## Zn2Ag2Sr3P4 in P-3m1, under biaxial strain of -2.4% in the (10-10) plane
r2SCAN results
lattice constant c: 15.02 Å
density: 5.139 g/cm³
mean distance to the nearest neighbour: 2.625 Å
shortest distance from Ag to its first shell of neighbours: 2.459 Å
longest distance from Ag to its first shell of neighbours: 2.478 Å
strain normal to the (10-10) plane: 1.439 %

## TaTi2SiC4 in P3m1, -1.5% biaxial strain in the (10-10) plane
r2SCAN results
lattice constant c: 10.71 Å
density: 5.868 g/cm³
mean distance to the nearest neighbour: 1.967 Å
shortest distance from C to its first shell of neighbours: 1.864 Å
longest distance from C to its first shell of neighbours: 2.112 Å
strain normal to the (10-10) plane: 1.304 %

## VTiN2 in R-3m, -1.2% uniaxial strain parallel to [11-20]
r2SCAN results
lattice constant c: 14.45 Å
density: 5.835 g/cm³
mean distance to the nearest neighbour: 2.075 Å
shortest distance from Ti to its first shell of neighbours: 2.084 Å
longest distance from Ti to its first shell of neighbours: 2.096 Å
mean transverse strain: 0.299 %

## delafossite AlAgO2 in R-3m, -1.5% uniaxial strain parallel to [11-20]
HSE06 results
lattice constant c: 18.35 Å
density: 6.337 g/cm³
mean distance to the nearest neighbour: 1.956 Å
shortest distance from O to its first shell of neighbours: 1.908 Å
longest distance from O to its first shell of neighbours: 2.101 Å
mean transverse strain: 0.274 %
measured: unstrained AlAgO2 (3-layer polytype, R-3m): a = 2.887, c = 18.316 Å (powder XRD)

## Al8PAs5Sb2 in R3m, under biaxial strain of +1% in the (11-20) plane
HSE06 results
lattice constant c: 80.94 Å
density: 3.676 g/cm³
mean distance to the nearest neighbour: 2.480 Å
shortest distance from As to its first shell of neighbours: 2.473 Å
longest distance from As to its first shell of neighbours: 2.504 Å
strain normal to the (11-20) plane: -0.557 %

## B7N4P3 in I-4m2, +2% uniaxial strain along [100]
HSE06 results
lattice constant c: 27.86 Å
density: 3.269 g/cm³
mean distance to the nearest neighbour: 1.724 Å
shortest distance from B to its first shell of neighbours: 1.645 Å
longest distance from B to its first shell of neighbours: 1.861 Å
mean transverse strain: -0.278 %

## TaP in I41md, under biaxial strain of +3% in the (100) plane
r2SCAN results
lattice constant c: 11.76 Å
density: 10.77 g/cm³
mean distance to the nearest neighbour: 2.555 Å
shortest distance from P to its first shell of neighbours: 2.552 Å
longest distance from P to its first shell of neighbours: 2.581 Å
strain normal to the (100) plane: -2.231 %
measured: unstrained TaP (NbAs type, I41md): density = 10.9 g/cm³; unstrained TaP (non-centrosymmetric tetragonal, I41md): c = 11.33 Å (single crystal, 300 K, single-crystal X-ray diffraction)

## ZrAu3NaTe4 in P-42m, under biaxial strain of -3.6% in the (100) plane
HSE06 results
lattice constant c: 6.851 Å
density: 7.562 g/cm³
mean distance to the nearest neighbour: 2.767 Å
shortest distance from Zr to its first shell of neighbours: 2.803 Å
longest distance from Zr to its first shell of neighbours: 3.239 Å
strain normal to the (100) plane: 3.829 %

## TiP2O6F2 in P-3m1
r2SCAN+D3(BJ) results
remark: doubtful
lattice constant c: 5.767 Å

## Al7Ta6 in R-3m, -1% uniaxial strain parallel to [11-20]
r2SCAN results
lattice constant c: 27.71 Å
density: 10.19 g/cm³
mean distance to the nearest neighbour: 2.627 Å
shortest distance from Al to its first shell of neighbours: 2.503 Å
longest distance from Al to its first shell of neighbours: 3.051 Å
mean transverse strain: 0.240 %

## ZrSc4N5 in I4/m, under biaxial strain of -0.5% in the (100) plane
r2SCAN results
lattice constant c: 4.488 Å
density: 4.968 g/cm³
mean distance to the nearest neighbour: 2.238 Å
shortest distance from N to its first shell of neighbours: 2.235 Å
longest distance from N to its first shell of neighbours: 2.272 Å
strain normal to the (100) plane: 0.244 %

## AuCoO2 in P63/mmc, -0.75% uniaxial strain along [0001]
HSE06 results
remark: doubtful: two programs disagree under PBEsol
lattice constant c: 11.97 Å
shortest distance from Au to its first shell of neighbours: 2.066 Å
longest distance from Au to its first shell of neighbours: 2.066 Å

## Ga2CdPtBa in I-4m2
r2SCAN results
remark: doubtful
lattice constant c: 10.90 Å

## MoMn2N in R3m, under biaxial strain of +2% in the (11-20) plane
PBEsol results
lattice constant c: 20.95 Å
density: 8.579 g/cm³
mean distance to the nearest neighbour: 2.116 Å
shortest distance from N to its first shell of neighbours: 1.941 Å
longest distance from N to its first shell of neighbours: 2.000 Å
strain normal to the (11-20) plane: -1.682 %

## Be2Hg2SeTe3 in P3m1, under biaxial strain of +0.8% in the (10-10) plane
r2SCAN results
lattice constant c: 14.34 Å
density: 6.611 g/cm³
mean distance to the nearest neighbour: 2.534 Å
shortest distance from Be to its first shell of neighbours: 2.439 Å
longest distance from Be to its first shell of neighbours: 2.566 Å
strain normal to the (10-10) plane: -0.758 %

## Ti2Ta5 in R-3m, -1% uniaxial strain along [11-20]
r2SCAN results
lattice constant c: 20.01 Å
density: 13.36 g/cm³
mean distance to the nearest neighbour: 2.811 Å
shortest distance from Ti to its first shell of neighbours: 2.799 Å
longest distance from Ti to its first shell of neighbours: 2.887 Å
mean transverse strain: 0.394 %

## TiSiO4 in I41/a, +3% uniaxial strain along [110]
r2SCAN results
lattice constant c: 10.11 Å
density: 4.330 g/cm³
mean distance to the nearest neighbour: 1.712 Å
shortest distance from Si to its first shell of neighbours: 1.654 Å
longest distance from Si to its first shell of neighbours: 1.667 Å
mean transverse strain: -1.063 %

## HfRb4Se4 in I-42m, under biaxial strain of +2.25% in the (001) plane
HSE06 results
remark: doubtful: two programs disagree under PBEsol
lattice constant c: 13.79 Å
strain normal to the (001) plane: -0.936 %

## Ca2PbBiO6 in R3, -0.5% biaxial strain in the (10-10) plane
r2SCAN results
lattice constant c: 14.96 Å
density: 6.739 g/cm³
mean distance to the nearest neighbour: 2.201 Å
shortest distance from Pb to its first shell of neighbours: 2.165 Å
longest distance from Pb to its first shell of neighbours: 2.274 Å
strain normal to the (10-10) plane: 0.456 %

## HgCsNO3Cl2 in P63/mmc, under biaxial strain of +1% in the (10-10) plane
r2SCAN results
lattice constant c: 11.53 Å
density: 4.391 g/cm³
mean distance to the nearest neighbour: 1.933 Å
shortest distance from Cl to its first shell of neighbours: 2.315 Å
longest distance from Cl to its first shell of neighbours: 2.315 Å
strain normal to the (10-10) plane: -0.744 %

## Co5Mn4 in I4/mmm, +3.6% uniaxial strain parallel to [100]
r2SCAN results
lattice constant c: 2.842 Å
density: 7.718 g/cm³
mean distance to the nearest neighbour: 2.442 Å
shortest distance from Co to its first shell of neighbours: 2.432 Å
longest distance from Co to its first shell of neighbours: 2.587 Å
mean transverse strain: -1.185 %

## Sb4S3 in R-3m
r2SCAN+rVV10 results
remark: doubtful: two programs disagree under rev-vdW-DF2
lattice constant c: 39.66 Å

## Fe2Te in C2/m
PBEsol results
remark: doubtful
lattice constant c: 7.798 Å

## AgPtF6 in R-3, +3% uniaxial strain parallel to [1-100]
r2SCAN results
lattice constant c: 14.57 Å
density: 6.320 g/cm³
mean distance to the nearest neighbour: 1.975 Å
shortest distance from F to its first shell of neighbours: 1.934 Å
longest distance from F to its first shell of neighbours: 1.937 Å
mean transverse strain: -1.089 %